LAK gives Mg2Ge2As3P (C2) (remark: doubtful: it includes the strain energy of another functional's geometry) a mixing energy relative to MgGeP2 and MgGeAs2 in the I-42d structure of 3.573 meV atom⁻¹. revTPSS predicts that Cs2Ge2ICl2Br3 (P1) (remark: doubtful: it includes the strain energy of another functional's geometry) has a mixing energy relative to Cs2Ge2Cl3Br3 and Cs2Ge2I3Br3 in the Cm structure of 7.126 meV atom⁻¹. LDA predicts that the orthorhombic Si3Ge2Sn (100) surface (Imm2) (6.0 Å layer with hydrogen surface passivation) has a valence band maximum below the vacuum level of 4.59 eV. Measurements on Fe (Im-3m) find a = 2.87 Å (298 K). PBEsol predicts that bcc Fe has a lattice parameter a of 2.786 Å. PBE predicts that monoclinic NaSbO2 (C2/c) has a bulk modulus K of 30 GPa. HSE06@PBE predicts that Ga2AlB2P5 (Cm) has a computed widest DOS gap near the Fermi level E_F of 1.498 eV and a computed energy gap between occupied and unoccupied states of 1.498 eV. PET-MAD-S 1.6 (machine-learned potential) gives orthorhombic Hf2Te2HF3 (Fmmm) a G_H of 35.50 GPa, a VRH Young's modulus of 90.47 GPa, a highest zone-center phonon frequency of the computed cell of 1590 cm-1, a mixing energy relative to HfTeF2 and HfTeH2 in the P4/mmm structure of 24.28 meV atom⁻¹, an isotropic Poisson ratio (VRH) of 0.274 and a polycrystalline P-wave velocity of 4.385 km s⁻¹. PBE predicts that monoclinic Na3LiAl4O8 (C2) has an E_form of -2.58 eV/atom. PBE predicts that the orthorhombic TiNiSi2 (100) surface (Pmmn) (7.7 Å thick) has an E_vac − E_F of 4.72 eV. EAM (force field) predicts that the (001) surface of Ni2Cu3 (Immm) (6.3 Å film) has an E_surf of 2.91 J/m². PBEsol gives the hexagonal NbS (11-20) surface (P-6m2) (9.8 Å thick) a density of states N(E) averaged over approximately E_F ± 0.2 eV of 0.778 states/eV per atom. PBE predicts that a neutral N vacancy (site 3 of 4) in AlBN2 (Cm) (under -0.5% of biaxial strain in the (001) plane (on the ordered crystal's own axes), 32-atom cell) has a computed widest DOS gap near the Fermi level E_F of 1.344 eV and a computed energy gap between occupied and unoccupied states of 0.250 eV. PBE gives rhombohedral GaAlAsSb (R3m) (remark: doubtful: it includes the strain energy of another functional's geometry) an E_form of -0.26 eV/atom. rev-vdW-DF2 gives a sheet of HfSSe (C2/m) (3 layers) a hole effective mass m_h* harmonically averaged over directions of 0.190 m_0. SevenNet-l3i5 (machine-learned potential) gives a neutral Ag-on-Ca antisite defect in trigonal Ca3Ag3As2P (P31m) (vs. pure elements, 27 atoms/cell) a defect formation energy of 2.80 eV. In the lab, BiSbSe2Te (alloy, R-3m) shows a band gap of 0.26 eV (5 K, onset of infrared transmittance). PBE+D3(BJ) predicts that monoclinic BiSbSe2Te (C2/m) has a computed direct gap E_g,dir of 0.249 eV. In experiments on MoS2 (2H monolayer, P63/mmc), the ionisation energy is 6.02 eV (monolayer, UPS). LDA predicts that a 2D sheet of 3R-MoS2 (R3m) (1-layer-thick film) has a valence band maximum below the vacuum level of 6.03 eV. PBEsol predicts that the B2 SiCo (110) surface (5.9 Å thick) (remark: doubtful: it includes the strain energy of another functional's geometry) has an E_surf of 1.30 J/m². PBE predicts that a sheet of HfTaSe4 (remark: doubtful) has a density of states N(E) averaged over approximately E_F ± 0.4 eV of 0.395 states/eV per atom. r²SCAN gives a neutral Ag vacancy (site 1 of 3) in orthorhombic Ag5CuSn2 (Pmm2) (supercell size: 32 atoms) a density of states N(E) averaged over approximately E_F ± 0.4 eV of 0.268 states/eV per atom. optB88-vdW gives a 2D sheet of monoclinic W3S4Se2 (Cm) (1-layer-thick film) a CBM effective mass of 0.35 m_0. WC predicts that the (11-20) surface of α-LiGaO2 (R-3m) (7.3 Å film) (remark: doubtful: it includes the strain energy of another functional's geometry) has an E_surf of 1.84 J/m². rev-vdW-DF2 predicts that the (100) surface of Cu2Sb-type MnAlGe (P4/nmm) (9.7 Å film) (remark: doubtful: it includes the strain energy of another functional's geometry) has an E_surf of 1.61 J/m². HSE06@PBE gives the tetragonal Ga2AlP3 (100) surface (I-4m2) (5.8 Å thick) a computed direct gap E_g,dir of 1.378 eV. BLYP gives neutral interstitial O in tetragonal Si3C (P-4m2) (supercell size: 32 atoms) a density of states N(E) averaged over approximately E_F ± 0.4 eV of 0.122 states/eV per atom. HSE06@PBE predicts that the (110) surface of LaOF (F-43m) (4.1 Å film) has a valence band maximum below the vacuum level of 6.47 eV. WC predicts that the rhombohedral MgPtO2 (11-20) surface (R-3m) (8.9 Å thick) has a computed bandgap energy of 0.00 eV. When Cu (Fm-3m) is measured, a = 3.61 Å (cubic). LDA predicts that fcc Cu has a lattice parameter a of 3.525 Å. PBE predicts that a Ti-on-Hf substitution in HfOs2 Laves phase (on 1 of 12 sublattice sites) has a substitution energy of 0.54 eV. PBEsol predicts that orthorhombic RuMo2IrSi8 (Cmmm) has a mean separation ⟨d⟩ between iridium and its 8 closest neighbors of 2.464 Å. LDA gives orthorhombic Sb2S2BrI (Pmn21) a computed direct gap E_g,dir of 1.618 eV. MACE-MPA-0+D3(BJ) (machine-learned potential) gives a neutral Bi-on-Sb antisite defect in rhombohedral BiSbSeTe2 (R3m) (referenced to the elemental phases, 35 atoms per supercell, biaxial ε_∥ = +2.4% in (0001)) a defect formation energy of -0.34 eV.